First-principles data

Task: estimate the PBEsol result for TlAuTe2 (I-4m2, no. 119) (-2.25% biaxial strain in the (001) plane) (remark: doubtful: the average over energy may be far from the value at the Fermi level itself, and can even change the other way).
Answer: density of states within about 0.2 eV of the Fermi energy 0.477 states/eV per atom

Q: What does PBEsol give for Ti2SrBaO6 (P4/mmm, no. 123) (+1% uniaxial strain along [001], other dimensions held) (remark: doubtful)?
A: The hole effective mass (harmonic mean over directions) is 1.163 mₑ.

Task: estimate the PBEsol result for a sheet of Mo2SSe3 (remark: doubtful).
Answer: electron affinity (EA) 4.07 eV

Q: What does PBEsol give for cubic SrTiO3 (Pm-3m) (+0.8% uniaxial strain along [111])?
A: The lattice parameter a is 3.898 angstrom, the ρ_calc is 5.143 g/cm³, the avg. NN distance rNN is 2.109 angstrom, the min. O–1NN distance is 1.949 angstrom, the distance from O to its farthest first-shell neighbor is 1.949 angstrom and the mean strain normal to the load axis is -0.194 %.
Measurements on unstrained SrTiO3 (Pm-3m) find a = 3.905 Å and a density of 5.13 g/cm³ (synthetic).

Q: What does LDA give for Ga2RbCsBrCl5 (Imm2, no. 44)?
A: The mean atomic volume is 26.5 Å^3/atom.

Task: estimate the PBEsol result for V2BiTaLi4O12 (R3, no. 146) (+2.4% biaxial strain in the (0001) plane).
Answer: lattice parameter a 5.207 angstrom, unit cell dimension c 26.80 angstrom, ρ_calc 5.633 g/cm³, avg. NN distance rNN 1.881 angstrom, min. Ta–1NN distance 1.878 angstrom and distance from Ta to its farthest first-shell neighbor 1.878 angstrom

Q: What does HSEsol give for SnCd2Pb2Te5 (R3m, no. 160) (remark: doubtful: the gap is so narrow that the bands may be crossed or inverted)?
A: The calculated minimum vertical band gap is 0.909 eV.

Task: estimate the r2SCAN result for a sheet of InSbTe3 (remark: doubtful).
Answer: ionisation energy 5.03 eV

Q: What does PBE+SOC give for a sheet of InS (on the lattice of InSe)?
A: The electron affinity (EA) is 4.81 eV.

Task: estimate the PBE result for Ni5FeMn4 (P4/mmm, no. 123).
Answer: ΔEf -0.02 eV per atom

Task: estimate the r2SCAN result for HfNbB4 (P6/mmm).
Answer: density of states within about 0.2 eV of the Fermi energy 0.223 states/eV per atom, isotropic shear modulus μ (Hill approximation) 235.9 GPa, polycrystalline Young's modulus (Hill) 550.6 GPa, elastic modulus C11 610.8 GPa, elastic modulus C12 101.2 GPa and elastic modulus C13 150.0 GPa
When Nb0.5Hf0.5B2 (alloy, P6/mmm) is measured, the Young's modulus is 586 GPa (97.4% dense, micro-indentation at 3 N).

Q: What does MACE-MPA-0 (machine-learned potential) give for Lu2SSe2 (P-6m2, no. 187)?
A: The lowest optical phonon frequency at Γ (imaginary shown as negative) is 20.73 cm⁻¹.